Calculated properties

| compound | space group | case | functional | remark | room-temperature resistivity [uOhm cm] | experiment |
|---|---|---|---|---|---|---|
| AlB2-type YB<sub>2</sub> | P6/mmm, No. 191 | (0001)-plane biaxial strain: -2.4% | DFT (r2SCAN) | - | 13.0 | unstrained YB2 (P6/mmm): resistivity = 39 μΩ cm (300 K) |
| TaWMo2 | Fm-3m | - | DFT (r2SCAN) | - | 4.7 | - |
| rhombohedral VNbCN | R3m, No. 160 | - | DFT-PBEsol | - | 52.0 | - |
| trigonal HfTi<sub>2</sub>C<sub>3</sub> | P-3m1, No. 164 | - | DFT-PBEsol | - | 13.9 | - |
| tetragonal Ba | I4/mmm, No. 139 | - | DFT (r2SCAN) | - | 24.7 | Ba (Im-3m): resistivity = 33.2 μΩ cm (polycrystal, 293 K, handbook value) |
| cubic Al | Fm-3m, No. 225 | at 5 gigapascals | DFT-PBEsol | - | 2.0 | Al (Fm-3m) at ambient pressure: resistivity = 2.8 μΩ cm (bulk value) |
| cubic RuPtAgAl | F-43m, No. 216 | - | DFT (r2SCAN) | - | 20.9 | - |
| γ-TiAl | P4/mmm, No. 123 | - | DFT-PBEsol | - | 19.7 | TiAl (phase not stated): resistivity = 48.5 μΩ cm (fused sample) |
| cubic TiLi<sub>2</sub>Al | Fm-3m, No. 225 | - | DFT (r2SCAN) | - | 54.1 | - |
| fcc Cu | - | uniaxial strain ε = +3% along [111] | DFT (r2SCAN) | - | 1.8 | unstrained Cu (fcc, Fm-3m): resistivity = 1.7 μΩ cm (293 K) |
| NiSi2 | Fm-3m | - | DFT-PBEsol | - | 11.1 | resistivity = 50 μΩ cm (approximate) |
| rock-salt ScP | Fm-3m, No. 225 | at 8 gigapascals | DFT-PBEsol | - | 9.5 | - |
| trigonal HfMoCO | P3m1, No. 156 | - | DFT-PBEsol | - | 60.7 | - |
| tetragonal Ti<sub>2</sub>RuMo | P4/mmm, No. 123 | - | DFT-PBEsol | - | 9.7 | - |
| TiAg | P4/nmm | - | DFT-PBEsol | - | 15.6 | - |
| hexagonal close-packed Mg | - | - | DFT (r2SCAN) | - | 4.2 | resistivity = 4.5 μΩ cm (HCP, 298 K) |
| rock-salt NbC | - | - | DFT-PBEsol | - | 17.9 | resistivity = 51 μΩ cm (cubic) |
| rock-salt ZrC | Fm-3m | +3% biaxial strain in the (001) plane | DFT (r2SCAN) | - | 23.9 | unstrained ZrC (Fm-3m): resistivity = 42 μΩ cm (298 K) |
| tetragonal TiNbC<sub>2</sub> | P4/mmm, No. 123 | superlattice, 1/1 stacking | DFT (r2SCAN) | - | 18.5 | - |
| B2 YMg | Pm-3m | - | DFT-PBEsol | - | 47.3 | - |
| tetragonal NiAgAl | I4mm, No. 107 | - | DFT-PBEsol | - | 7.6 | - |
| orthorhombic NbMoN<sub>2</sub> | Imm2, No. 44 | in the WMoN<sub>2</sub> lattice | DFT-PBEsol | - | 15.4 | - |
| trigonal Ti<sub>2</sub>NbCN<sub>2</sub> | P3m1, No. 156 | - | DFT-PBEsol | - | 23.5 | - |
| 3R-CaSi<sub>2</sub> | R-3m, No. 166 | uniaxial strain ε = +1.2% along [1-100] | DFT-PBEsol | - | 33.5 | unstrained CaSi2 (3-layer polytype, R-3m): resistivity = 33.2 μΩ cm (polycrystal, 273 K) |
| TiRhAl2 | P4/mmm | - | DFT-PBEsol | - | 24.2 | - |
| trigonal TaSiC<sub>2</sub> | P3m1, No. 156 | - | DFT-PBEsol | - | 66.9 | - |
| rock-salt LaS | - | (001)-plane biaxial strain: +1% | DFT-PBEsol | - | 14.8 | unstrained LaS (NaCl type, Fm-3m): resistivity = 30 μΩ cm |
| tetragonal Ta<sub>2</sub>Si | I4/mcm, No. 140 | at 12 gigapascals | DFT-PBEsol | - | 32.7 | Ta2Si (C16, I4/mcm) at ambient pressure: resistivity = 124 μΩ cm |
| cubic WPtGe<sub>2</sub> | Fm-3m, No. 225 | - | DFT (r2SCAN) | - | 14.7 | - |
| tetragonal TaMo<sub>3</sub> | P4/mmm, No. 123 | - | DFT (r2SCAN) | - | 4.6 | - |
| rhombohedral SnP<sub>3</sub> | R-3m, No. 166 | - | DFT-PBEsol | - | 35.9 | - |
| LiGa | Fd-3m | - | DFT-PBEsol | doubtful | 36.4 | - |